DFT results

TaV2N3 (tantalum vanadium nitride) in P4/mmm by PBEsol (remark: without LO-TO splitting) => highest phonon wavenumber at q = 0 (without LO–TO splitting) 689 cm⁻¹
Ir-Ni-Al-In compound Ir4Ni2AlIn5 in I4/mmm by r2SCAN (remark: without LO-TO splitting) => highest phonon wavenumber at q = 0 (without LO–TO splitting) 272 cm⁻¹
D022 VPt3 in I4/mmm by MEAM (force field) (remark: without LO-TO splitting) => highest phonon wavenumber at q = 0 (without LO–TO splitting) 289 cm⁻¹
Pb2Si3C4Ge in R3m, at 6 GPa by PBEsol (remark: without LO-TO splitting) => highest phonon wavenumber at q = 0 (without LO–TO splitting) 861 cm⁻¹
Ba2MgO2Cl2 in C2/m by r2SCAN (remark: without LO-TO splitting) => highest phonon wavenumber at q = 0 (without LO–TO splitting) 669 cm⁻¹
BeZnPbTe3 in Cc by PBEsol (remark: without LO-TO splitting) => highest phonon wavenumber at q = 0 (without LO–TO splitting) 456 cm⁻¹
Pd-In compound Pd3In in Pm-3m, +0.8% uniaxial strain along [110] by SevenNet-0 (machine-learned potential) (remark: without LO-TO splitting) => highest phonon wavenumber at q = 0 (without LO–TO splitting) 167 cm⁻¹
In2SnTeO8 in Cmmm by PBEsol (remark: without LO-TO splitting) => highest phonon wavenumber at q = 0 (without LO–TO splitting) 729 cm⁻¹
Zn2ZrO4 (zinc zirconium oxide) in Pbam by PET-MAD-S 1.6 (machine-learned potential) (remark: without LO-TO splitting) => highest phonon wavenumber at q = 0 (without LO–TO splitting) 693 cm⁻¹
K2BaS2 (potassium barium sulfide) in I4/mmm by PET-OMat-S (machine-learned potential) (remark: without LO-TO splitting) => highest phonon wavenumber at q = 0 (without LO–TO splitting) 228 cm⁻¹
GaAl2P3 (gallium aluminum phosphide) in P3m1, at 2 GPa by r2SCAN (remark: without LO-TO splitting) => highest phonon wavenumber at q = 0 (without LO–TO splitting) 464 cm⁻¹
lead telluride in P63/mmc, -1.2% biaxial strain in the (11-20) plane by rev-vdW-DF2 (remark: without LO-TO splitting) => highest phonon wavenumber at q = 0 (without LO–TO splitting) 105 cm⁻¹; vs experiment: unstrained PbTe (Fm-3m): highest zone-centre phonon = 31.69 cm⁻¹ (300 K, zone-centre TO phonon)